When a Zr-for-Ti substitution (ZrTi) in HfTiCO (space group R3m, No. 160) (1 in 7) is calculated with r2SCAN+rVV10, the electronic DOS in a window of about ±0.4 eV centered on the Fermi energy is 0.337 states/eV per atom.

When SrCaNi4As4 (space group C2/m, No. 12) is calculated with GGA-PBEsol, the shortest nearest-neighbor distance is 2.325 Å.

We ran GGA-PBEsol on the (110) surface of C (space group Fd-3m) (10.1 Å film, hydrogen-capped) and found that its slab thickness between the outermost non-H nuclei is 8.755 Å and its shortest distance between non-H atoms is 1.517 Å.

When Ga substituting for Al in In3Al3SbP2As3 (space group P31m) (1 in 9) is calculated with GGA-PBE (remark: doubtful: it includes the strain energy of another functional's geometry), the ΔE_sub is 0.34 eV.

We ran SCAN on rock-salt tin selenide (remark: doubtful: it includes the strain energy of another functional's geometry) and found that its E_f is -0.35 eV per atom. Measurements on SnSe (Pnma) find a formation enthalpy of -91 kJ/mol (298 K, thermochemical tables).

We ran GGA-PBEsol on a neutral Zr-on-Hf antisite (site 2 of 2) in Hf3ZrO8 (space group P-42m) (24-atom cell) and found that its mean outward relaxation of the nearest neighbours around the defect is 0.008 Å and its largest atomic shift in the host crystal is 0.008 Å.

When a (100) slab of AlCu (about 11 Å thick, with Sn for the outermost Al) is calculated with GGA-PBEsol, the work function Φ is 4.17 eV.

We ran SCAN on a neutral Ge vacancy in GeSi2O6 (space group C2) (36-atom cell, from the pure elements) (remark: doubtful: it includes the strain energy of another functional's geometry) and found that its formation energy E_f is 13.09 eV.